First-principles data

We ran r2SCAN+U on Cu2MnIn2V4O16 (space group C2/m) and found that its density is 4.78 g/cm³ and its energy above competing phases is 64 meV/atom.

When GaSbSe(010) (space group Pm) is calculated with DFT (r2SCAN), the ionization energy is 5.0 eV.

When WB4 (tungsten tetraboride) (space group Immm) is calculated with DFT (r2SCAN), the density is 8.83 g/cm³, the energy above competing phases is 127 meV/atom, the cohesive energy is 6.67 eV/atom and the states at Fermi level is 0.07 per eV per atom. Experimentally, WB4 (P63/mmc) has a density of 10.158 g/cm³.

We ran r2SCAN+rVV10 on SnGe2O5 (space group P21/c) and found that its formation energy is -1.7 eV per atom.

We ran DFT (r2SCAN) on La2CuSiN4 (space group P21/m) and found that its volume is 16 Å³ per atom.

When LaMgGaTe4 (space group Pnma) is calculated with DD-r2SCANH with spin-orbit coupling, the excess of the least direct gap over the band gap by DD-r2SCANH is 0.05 eV.

When Co3F10 (space group P21) is calculated with r2SCAN+U, the magnetic moment is 0.0 μB per atom.

We ran r2SCAN+rVV10 on CoFeSe3 (space group P21/m) and found that its density is 6.05 g/cm³, its energy above competing phases is 73 meV/atom, its cohesive energy is 3.91 eV/atom and its states at Fermi level is 0.46 per eV per atom.

When In4AlP5 (space group I-4) is calculated with hybrid DFT (HSE06), the calculated least direct gap is 1.87 eV. In the lab, Al0.2In0.8P (P63mc) shows a band gap of 1.8 eV (nanostructure, 300 K, broad cathodoluminescence peak assigned to the shell).

When SrTiCu (space group P4mm) is calculated with DFT (r2SCAN), the density is 4.05 g/cm³, the energy above competing phases is 99 meV/atom, the cohesive energy is 3.45 eV/atom and the states at Fermi level is 0.70 per eV per atom.

When Fe3(HPO4)(H2PO4)(OH)6·6H2O (space group P1) is calculated with r2SCAN+U+rVV10, the largest atomic moment is 4.04 μB, the magnetisation is 0.00 T and the lead of parallel spins over the best other order is -89 meV per magnetic atom.

We ran r2SCAN+rVV10 on Ca2SBr2 (space group P-3m1) and found that its formation energy is -2.4 eV per atom.